Computed values

Calculations on Sr6Al2O in Fm-3m with r2SCAN yield an E_form of -0.68 eV atom⁻¹.
Calculations on CoPd2 in Pnma with PBEsol yield a computed Eg of 0.00 eV.
Calculations on FePd6Ni2 in Fmmm (-1.2% biaxial strain in the (001) plane) with r2SCAN yield an average DOS within approximately ±0.2 eV of the Fermi level of 0.650 states/eV per atom, a spin polarization around the Fermi energy of -61.33 % and a largest atomic spin magnetic moment of 3.411 μ_B.
With r2SCAN, we obtain for Pt7Ni4 in P-1 a unit cell dimension a of 4.631 angstrom, a b lattice parameter of 4.709 angstrom, a c-axis lattice parameter of 7.164 angstrom, a crystallographic density Dx of 17.33 g/cm³ and an average nearest-neighbor distance ⟨dNN⟩ of 2.650 angstrom.
With r2SCAN, we obtain for Ba2SnSTe2Se in Immm an average volume per atom of 33.9 Å³/atom.
Calculations on Li2ThBi2 in P-3m1 (at 1 GPa) with LDA (VWN) yield an average electron effective mass of 0.35 m0.
With PBEsol+DMFT, we obtain for MoAl5 in R-3c a computed Eg of 0.00 eV.
With BEEF-vdW, we obtain for Zr6GaP2 in P-62m (remark: doubtful: it includes the strain energy of another functional's geometry) an E_form of -0.84 eV atom⁻¹.
Calculations on In3BNAs3 in Cm with PET-MAD-S 1.6 (machine-learned potential) yield an E_form of 0.00 eV atom⁻¹.
Calculations on C6H14N2Te10 in P-1 with rVV10 yield an average volume per atom of 17.9 Å³/atom.
With PBEsol+DMFT, we obtain for MnRhCoGe in F-43m a maximum long-time d-shell magnetic moment in the paramagnetic phase of 3.683 μ_B and a largest equal-time local magnetic moment of any d shell of 3.817 μ_B.
Calculations on LaFeSi2 in Cmcm with vdW-DF-C09 yield an average DOS within approximately ±0.2 eV of the Fermi level of 0.573 states/eV per atom.
With PET-OMAD-S (machine-learned potential), we obtain for Ta5Pd in C2/m a G_VRH of 55.93 GPa, a Hill Young's modulus EH of 153.1 GPa, a Poisson's ratio (Voigt–Reuss–Hill average) of 0.368, a longitudinal wave speed cL in a polycrystal of 4.058 km/s, a shear sound speed (polycrystalline) of 1.853 km/s and a Debye temperature ΘD from the average sound velocity of 241.0 K.
Calculations on Hf4CN in I41md with r²SCAN+rVV10 yield a computed Eg of 0.00 eV.
Calculations on V2S5 in Pmmn with r²SCAN+D3(BJ) yield an E_form of -0.68 eV atom⁻¹.
Calculations on Hg4SSeTe2 in I-4 with r2SCAN yield a unit cell dimension a of 6.322 angstrom, a c-axis lattice parameter of 12.62 angstrom, a crystallographic density Dx of 7.695 g/cm³, an average nearest-neighbor distance ⟨dNN⟩ of 2.667 angstrom, a min. Hg–1NN distance of 2.595 angstrom and a longest Hg–X distance (X = first-shell neighbor) of 2.840 angstrom.
Calculations on Ba2AuP in R3m with r²SCAN+D4 (remark: doubtful) yield a harmonic average of the effective mass of holes over crystal directions of 4.295 m0.
Calculations on LaYSbBi in R3m with PET-OMAD-S (machine-learned potential) yield a lowest optical phonon frequency at Γ (imaginary shown as negative) of 82.44 cm⁻¹.
With rev-vdW-DF2, we obtain for MnSnS3 in P2_1/m (spins alternating (010) planes) a crystallographic density Dx of 3.902 g/cm³ and an average nearest-neighbor distance ⟨dNN⟩ of 2.385 angstrom.
With LDA, we obtain for AlNb4Mo5 in P4/mmm an average DOS within approximately ±0.2 eV of the Fermi level of 0.865 states/eV per atom.
Calculations on Ta2TiVC3 in Cm with LDA (remark: doubtful: it includes the strain energy of another functional's geometry) yield an E_form of -0.74 eV atom⁻¹.
Calculations on CaMgTeSO8 in P3m1 with r2SCAN yield an average volume per atom of 13.9 Å³/atom.
With PBEsol, we obtain for BeHg3S4 in P-43m a harmonic average of the effective mass of holes over crystal directions of 0.866 m0, a G_VRH of 22.95 GPa, a Hill Young's modulus EH of 61.87 GPa, a stiffness matrix element C11 of 86.24 GPa and a stiffness matrix element C12 of 58.69 GPa.
Calculations on Sr4Sb2Se in I4/mmm with PBEsol (remark: without LO-TO splitting) yield a highest optical phonon frequency at Γ of 271 cm⁻¹.
Calculations on kiddcreekite Cu6SnWS8 with MACE-MPA-0 (machine-learned potential) yield a longitudinal wave speed cL in a polycrystal of 4.131 km/s, a shear sound speed (polycrystalline) of 2.081 km/s and a Debye temperature ΘD from the average sound velocity of 255.7 K.
With GFN1-xTB (tight binding), we obtain for In2AlP2As in P3m1 a compression modulus of 62 GPa.
Calculations on YOs2GeP in I4mm with OFR2 yield an average DOS within approximately ±0.2 eV of the Fermi level of 0.364 states/eV per atom.
Calculations on ZrSiC2 in P3m1 with revTPSS yield an average electron effective mass of 0.32 m0.
Calculations on SiGe in Pnnm (on the lattice of SiSn) with PBEsol yield a G_VRH of 37.13 GPa, a Hill Young's modulus EH of 71.54 GPa, a Poisson's ratio (Voigt–Reuss–Hill average) of -0.037, a longitudinal wave speed cL in a polycrystal of 4.789 km/s, a shear sound speed (polycrystalline) of 3.446 km/s and a Debye temperature ΘD from the average sound velocity of 371.0 K.
With r²SCAN+rVV10, we obtain for α-PbO2-type tin(IV) oxide in Pbcn a computed Eg of 2.09 eV. In experiments on SnO2 (Pbcn), the band gap is 3.74 eV (film, optical transmission).
Calculations on MnCo2Ir2ZnGa2 in P4mm with MACE-MPA-0 (machine-learned potential) yield a compression modulus of 194 GPa.
Calculations on Zr3Ni4Ge4 in Immm (+2.4% biaxial strain in the (001) plane, other dimensions held) with SevenNet-l3i5 (machine-learned potential) yield an energy difference ΔE with respect to the unstrained lattice of 18.09 meV per atom and a mean in-plane stress σ∥ (positive = tensile) of 7.448 GPa.